Simulation summary

Crystal, Space group, Method, Remark, Result, experimental value
La2WO6, I-42m, G0W0 with the Bethe-Salpeter equation (from r2SCAN), "estimated for the indirect exciton, with the direct one at 5.34 eV", theoretical Eg^opt (G0W0+BSE) 5.18 eV, -
triclinic Sr3Ga4O9, "P-1, #2", G0W0 with the Bethe-Salpeter equation (from r2SCAN), -, theoretical Eg^opt (G0W0+BSE) 5.01 eV; lowest direct excitonic transition energy from G₀W₀ and the Bethe–Salpeter equation 5.07 eV; theoretical electron–hole binding energy counted in the optical gap E_opt 0.52 eV, -
TlSe-type TlInS2, -, G0W0 with the Wannier-Mott model (from r2SCAN), with the binding by the Wannier-Mott model, theoretical Eg^opt (G0W0+BSE) 1.92 eV; lowest direct excitonic transition energy from G₀W₀ and the Bethe–Salpeter equation 1.92 eV, TlInS2 (C2/c): band gap 2.2 eV (indirect)
α-GaPO4, P3121, G0W0 with the Bethe-Salpeter equation (from r2SCAN), "estimated for the indirect exciton, with the direct one at 7.46 eV", theoretical Eg^opt (G0W0+BSE) 7.32 eV, band gap 7.1 eV
monoclinic Mg2GaSbN4, "Pc, #7", G0W0 with the Wannier-Mott model (from r2SCAN), with the binding by the Wannier-Mott model, theoretical Eg^opt (G0W0+BSE) 3.18 eV; lowest direct excitonic transition energy from G₀W₀ and the Bethe–Salpeter equation 3.18 eV, -
monoclinic LaSnF7, "P21/c, #14", G0W0 with the Bethe-Salpeter equation (from r2SCAN), -, theoretical Eg^opt (G0W0+BSE) 8.75 eV; lowest direct excitonic transition energy from G₀W₀ and the Bethe–Salpeter equation 8.75 eV; theoretical electron–hole binding energy counted in the optical gap E_opt 1.30 eV, -
double perovskite Ba2ScNbO6, -, G0W0 with the Bethe-Salpeter equation (from r2SCAN), -, theoretical Eg^opt (G0W0+BSE) 4.07 eV; lowest direct excitonic transition energy from G₀W₀ and the Bethe–Salpeter equation 4.07 eV; theoretical electron–hole binding energy counted in the optical gap E_opt 0.57 eV, -
orthorhombic SrZnSnSe4, "Ama2, #40", G0W0 with the Wannier-Mott model (from r2SCAN), with the binding by the Wannier-Mott model, theoretical Eg^opt (G0W0+BSE) 3.00 eV; lowest direct excitonic transition energy from G₀W₀ and the Bethe–Salpeter equation 3.05 eV, SrZnSnSe4 (orthorhombic): band gap 2.14 eV